Calculated properties

With HSE06@PBE, we obtain for low cristobalite (SiO2) a theoretical widest band gap in the vicinity of the Fermi level of 7.330 eV and a theoretical HOMO-LUMO gap of 7.330 eV. In the lab, SiO2 (phase not stated) shows a band gap of 9.0 eV (indirect).
With PBE+D3, we obtain for 3C-AlN a theoretical direct band gap of 4.244 eV. Measurements on AlN (F-43m) find a smallest direct gap of 5.93 eV (film, spectroscopic ellipsometry).